Computed values

tetragonal YTaO4 (yttrium tantalate) (space group P-4m2, No. 115) by GW (G0W0 from LDA) -> computed minimum direct energy gap 4.349 eV; vs lab value: YTaO4 (C2/c): optical gap 5.0 eV (single crystal, absorption edge from Tauc plots of polarized transmittance)
cubic CaLa2O4 (space group Fd-3m, No. 227) by hybrid DFT (HSE06) -> computed minimum direct energy gap 5.379 eV